Calculated properties

## MgAg₂SnSe₄ (magnesium silver tin selenide) (space group I4̄2m)
r2SCAN meta-GGA results
formation enthalpy: -0.58 eV atom⁻¹

## intermetallic In₄Bi (space group P3̄m1), sheared by +1.2% between the [0001] and [112̄0] axes
r2SCAN meta-GGA results
computed E_gap: 0.00 eV

## Cs2AsGeH (space group P21/m)
HSE06 hybrid DFT results
computed min. direct gap: 0.957 eV

## Ti₅Te₄ (titanium telluride) (space group I4/m)
DFT (PBEsol) results
V/N: 20.6 Å3/atom
expt.: volume 21.65 Å³/atom (diffraction)

## CaFeTeO₆ (space group P312), spin spiral, turn angle 120°
HSE06 hybrid DFT results
remark: doubtful
energy referenced to the calculation started from parallel spins: 0.937 meV per Fe atom

## LaVSe₄ (lanthanum vanadium selenide) (space group I4₁/a)
optPBE-vdW results
lowest optical phonon frequency at Γ (imaginary shown as negative): 25.06 cm^-1

## Cu₆TaVTe₈ (copper tantalum vanadium telluride) (space group P4̄m2), (110)-plane biaxial strain: +1%
r2SCAN meta-GGA results
V/N: 26.5 Å3/atom

## Co7In (space group Fm-3m)
DFT (PBEsol) results
remark: doubtful
DOS near E_F (about ±0.2 eV): 1.577 states/eV per atom

## TaNi6Cd (space group P4/mmm), -3% biaxial strain in the (001) plane, other dimensions held
HSE06 hybrid DFT results
computed E_gap: 0.00 eV

## Ba3Ga3Si2SbO14 (space group P321)
DFT (PBEsol) results
remark: doubtful: two programs disagree under PBEsol
m_h* (harmonic average over directions): 6.728 m0

## intermetallic VCo (space group P4/nmm)
r2SCAN-L results
V/N: 12.0 Å3/atom

## intermetallic V₃Pt (space group Pm3̄m)
LAK results
remark: doubtful: it includes the strain energy of another functional's geometry
formation enthalpy: -0.29 eV atom⁻¹

## Li₂BaNb₂O₇ (lithium barium niobium oxide) (space group I4/mmm), constrained to the Li₂SrNb₂O₇ lattice
TASK results
electron effective mass: 0.46 m0

## scheelite-type strontium molybdate, 4 GPa
HSE06 hybrid DFT results
lattice parameter along the a axis: 5.348 Å
cell parameter along the c axis: 11.79 Å
mass density: 4.875 g/cc
average nearest-neighbor distance ⟨d_NN⟩: 1.890 Å
shortest center-to-vertex distance in the O coordination polyhedron: 1.759 Å
first-shell O bond distance (max.): 1.759 Å
expt.: SrMoO4 (scheelite, I41/a) at ambient pressure: a = 5.396, c = 12.023 Å (303 K, X-ray powder diffraction), density 4.662 g/cm³

## Mg₂Hg₃SeSTe₃ (space group C222₁), constrained to the Mg₂Cd₃SeSTe₃ lattice
r2SCAN meta-GGA results
average nearest-neighbor distance ⟨d_NN⟩: 2.686 Å
Hg-site bond length averaged over the 4 nearest neighbours: 2.701 Å

## Zr₃GeO₈ (space group I4̄2m), sheared by +2.4% between the [001] and [110] axes
rigid-ion Morse (force field) results
strain-induced change in total energy: -1.807 meV atom⁻¹
σ_shear: -1.447 GPa